Mg₂GeO₄ (magnesium orthogermanate) (P3̄m1, trigonal), +1.6% uniaxial strain along [11-20] by GGA-PBE => volume 11 Å³/atom [measured: unstrained Mg2GeO4 (Fd-3m): volume = 10.01 Å³/atom (diffraction)]
AsLi₆P (P6̄m2, hexagonal), +1.5% biaxial strain in the (10-10) plane by PET-MAD-S 1.6 (machine-learned potential) => volume 16 Å³/atom